How well do first-principles methods describe Mn3ZnN (Pm-3m)?

Lattice constant a: calculated: GGA-PBEsol 3.727 Å | lab: 3.902 Å (Mn4N type, 293 K); 3.9 Å (cubic, 298 K)
Volume: calculated: GGA-PBE 11.24 Å³/atom; PET-OMat-S (machine-learned potential) 10.96 Å³/atom; GGA-PBEsol 10.38 Å³/atom | lab: 11.88 Å³/atom (diffraction)